Calculations on an Ag2Se(100) slab in Cmcm (6.8 Å thick film) with LAK yield an ionization potential (IP) of 5.41 eV. With LDA (VWN), we obtain for a film with its surfaces parallel to the (001) planes of Co3Pd2 (≈8-Å-thick layer, film plane {210} in the underlying cubic frame, outermost Pd exchanged for Cu) an electronic DOS in a window of about ±0.2 eV centered on the Fermi energy of 1.185 states/eV per atom, a DOS spin polarization near EF of -71.17 % and a maximum spin magnetic moment on a single atom of 1.814 μB. Calculations on K4ZnCd3O6 in P1 with hybrid DFT (HSE06) yield a calculated energy gap of 2.18 eV. Calculations on Ti2N2O in Cmc21 with AM05 yield an average electron effective mass of 0.94 m_e. With RPBE, we obtain for an antifluorite Mg2Sn(111) slab in Fm-3m (15.6 Å thick film) (remark: doubtful: it includes the strain energy of another functional's geometry) a γ_surf of 0.38 J/m2. With DFT (LDA), we obtain for a film with its surfaces parallel to the (110) planes of BSb (thickness ≈ 8 Å, P substituted for the outermost Sb) an electron affinity (EA) of 5.06 eV. Calculations on the (100) surface of HfCoNiSi2 in I-4m2 (5.5 Å film) with DFT (PBE) yield a work function φ of 4.32 eV. Calculations on As2In3P in P3m1 with PET-MAD-S 1.6 (machine-learned potential) yield a ΔHf of -0.37 eV/atom. Calculations on Hg4Mg5S4Te6Zn in Pm with DFT (PBEsol) yield an avg. distance from Zn to its 4 NNs of 2.631 angstrom and an avg. distance from Mg to its 4 NNs of 2.699 angstrom. Calculations on a neutral C vacancy (next to 6 Hf) in Hf2TaC3 in P-3m1 (24-atom cell, from the pure elements) with PET-MAD-S 1.6 (machine-learned potential) yield a defect formation enthalpy ΔHf of 1.79 eV. As measured, bulk BN (h-BN, P63/mmc) has a band gap of 5.9 eV (approximate). Calculations on a w-BN(10-10) slab in P6_3mc (11.1 Å thick film) with DFT (PBEsol) yield a calculated energy gap of 3.75 eV. Calculations on N substituting for O (3-fold site) in Ca4Al6O13 in I-43m (3.85% N) with DFT (PBE) yield a total spin moment ms of the cell of 1 μB and a maximum spin magnetic moment on a single atom of 0.539 μB. When bulk PbS0.5Se0.5 (alloy, Fm-3m) is measured, the band gap is 0.33 eV (300 K). With HSE06@PBE, we obtain for a Pb2SSe(11-20) slab in P3m1 (7.6 Å thick film) a calculated energy gap of 2.11 eV. With r²SCAN+rVV10, we obtain for a sheet of 1T-SnSe2 in P-3m1 (4 layers) an average electron effective mass of 0.32 m_e. With DFT (PBEsol), we obtain for a Ba2NbS6Ti(10-10) slab in P-3m1 (5.8 Å thick film) an average nearest-neighbor distance of 2.567 angstrom, a distance between the top and bottom atomic planes of the slab of 3.922 angstrom and a shortest interatomic distance of 2.406 angstrom. As measured, AgBr (Fm-3m) has an electron affinity of 3.5 eV (approximate value). Calculations on the (11-20) surface of wurtzite AgBr in P63mc (13.1 Å film) with PBE0+D3(BJ) yield an electron affinity (EA) of 3.94 eV.